Simulation summary

According to GGA-PBEsol, tetragonal double perovskite Cs2AgAuCl6 (remark: without LO-TO splitting) has a highest-frequency Γ mode without LO–TO splitting of 323 1/cm.

At the PET-OMAD-S (machine-learned potential) level, Ge3Si6C (space group R3m, no. 160) (+2% biaxial strain in the (0001) plane) shows an E(ε) − E(0) of 8.167 meV/atom and an avg. in-plane stress (+ = tension) of 3.446 GPa.

At the GGA-PBEsol level, CrRuFeGa intermetallic (space group F-43m, no. 216) shows a net magnetic moment μ of 0.3 μ_B/atom.

According to HSE06, Ga2Al2P3Sb (space group R3m, no. 160) (remark: doubtful: it includes the strain energy of another functional's geometry) has a formation energy from the elements of -0.4 eV atom⁻¹.

At the HSE06 level, AlB2-type CrB2 (space group P6/mmm, no. 191) (+1% biaxial strain in the (0001) plane) (remark: doubtful) shows an E(ε) − E(0) of 3.531 meV/atom and an avg. in-plane stress (+ = tension) of 6.973 GPa.

According to MS-B86bl, AgCu3 intermetallic (space group Pmmn, no. 59) (on the lattice of AgAl3) has an electronic DOS in a window of about ±0.2 eV centered on the Fermi energy of 0.358 states/eV per atom.

At the r²SCAN level, Cu2AuIn4 intermetallic (space group C2/m, no. 12) shows a bulk modulus of 79 GPa.

According to LDA, Fe2Ir3 intermetallic (space group C2/m, no. 12) (spins 120° spiral) has a net magnetic moment μ of 0.0 μ_B/atom.

According to GGA-PBEsol, LiZrRhGe (lithium zirconium rhodium germanide) (space group F-43m, no. 216) has a lowest optical phonon frequency at Γ (imaginary shown as negative) of 178.4 1/cm, an average electronic part of the relative permittivity of 17.75, a n_avg (long-wavelength limit, mean over directions) of 4.213 and an optical anisotropy Δn (ne − no) of 0.000.

According to TM, Fe3Al (space group Fm-3m) (-3.6% uniaxial strain along [111]) has a V/N of 11 Å³/atom.

According to GGA-PBEsol, Nb4RhCu intermetallic (space group Cmmm, no. 65) has a V/N of 16 Å³/atom.

According to HSE06, InAl3N3Sb (space group Cm, no. 8) has a lowest optical phonon frequency at Γ (imaginary shown as negative) of 52.90 1/cm.

According to r²SCAN, Cu4InGaAl2S8 (space group Amm2, no. 38) has a CBM effective mass of 0.22 m₀.

At the HSE06 level, PbWS2Se2 (space group P-3m1, no. 164) (on the lattice of SnWS2Se2) shows a calculated VBM–CBM gap of 0.0 eV.

At the B3PW91 level, HgZnSTe (space group R3m, no. 160) shows a V/N of 28 Å³/atom.

At the HSE12s level, BaCa2NP (space group P4/mmm, no. 123) shows a calculated smallest valence-to-conduction band gap at the same k-point of 0.508 eV.

According to PET-OMAD-S (machine-learned potential), AgAu2Al3In intermetallic (space group Amm2, no. 38) (remark: without LO-TO splitting) has a highest-frequency Γ mode without LO–TO splitting of 261 1/cm.

At the r²SCAN level, Mn5Al3 intermetallic (space group I4/mcm, no. 140) shows a calculated VBM–CBM gap of 0.0 eV.

According to HSE06, Rb2ZnPo2 (space group Ibam, no. 72) has a calculated smallest valence-to-conduction band gap at the same k-point of 1.968 eV.

According to HSE06, SrInCuS2Se (space group Cmcm, no. 63) has a calculated VBM–CBM gap of 1.3 eV.

According to HSE06, Ge3Sn3Se5Te (space group C2/m, no. 12) has a calculated VBM–CBM gap of 0.0 eV.

At the PET-OMAD-S+D3(BJ) (machine-learned potential) level, Ga8TeSe4S3 (space group P3m1, no. 156) (-2.4% biaxial strain in the (0001) plane) shows an E(ε) − E(0) of 10.38 meV/atom and an avg. in-plane stress (+ = tension) of -3.224 GPa.

According to PET-OMAD-S (machine-learned potential), Li8AgAuBr6 (lithium silver gold bromide) (space group Immm, no. 71) has a Voigt–Reuss–Hill shear modulus of 16.28 GPa, a Hill-averaged Young's modulus of 40.66 GPa, a νH of 0.249, a polycrystalline longitudinal elastic wave velocity vl of 3.320 km/s, a transverse elastic wave velocity in the polycrystal of 1.920 km/s and a Debye temperature (elastic) of 234.8 K.

At the GGA-PBEsol level, MgSc2SiO6 (space group P-6m2, no. 187) shows a formation energy from the elements of -3.0 eV atom⁻¹.

According to r²SCAN, Fe4Pt3Ni intermetallic (space group Pmmm, no. 47) has a net magnetic moment μ of 1.8 μ_B/atom.

According to HSE06, Fe3PtNi4 (space group C2/m) (-3% biaxial strain in the (010) plane) has an electronic DOS in a window of about ±0.2 eV centered on the Fermi energy of 0.253 states/eV per atom, a near-EF spin polarization of -24.72 % and a maximum local spin moment of 3.365 Bohr magnetons.

According to GGA-PBEsol, scheelite-type CaMoO4 (space group I41/a, no. 88) (-2% biaxial strain in the (001) plane) has a lattice parameter a of 5.106 Å, a unit cell dimension c of 11.49 Å, a density of 4.434 g/cm^3, an average distance from each atom to its closest neighbor of 1.879 Å, a distance from oxygen to the closest atom in its first coordination shell of 1.776 Å and a distance from oxygen to the furthest atom in its first coordination sphere of 1.776 Å. Experiment gives unstrained CaMoO4 (I41/a) a = 5.23, c = 11.44 Å. Experiment gives unstrained CaMoO4 (powellite, tetragonal, I41/a) a density of 4.256 g/cm³ (X-ray).

At the PET-OMAD-S (machine-learned potential) level, wurtzite GaAs (space group P63mc) (+3% biaxial strain in the (11-20) plane) shows a V/N of 24 Å³/atom. Experimentally, unstrained GaAs (F-43m) has a volume of 22.59 Å³/atom (diffraction).

According to OFR2, C7H7ClO4 (space group P-1, no. 2) (at 2 GPa) has a hole conductivity effective mass (directional harmonic mean) of 3.294 m₀.

According to TASK, beta-acetonitrile (C2H3N) (at 2 GPa) has a calculated VBM–CBM gap of 7.4 eV.

At the LDA level, D022 VAl3 shows a V/N of 14 Å³/atom.

At the GGA-PBEsol level, MnRh5Ag2 (space group I4/mmm) (on the lattice of MnRh5Cu2) shows a net magnetic moment μ of 0.2 μ_B/atom.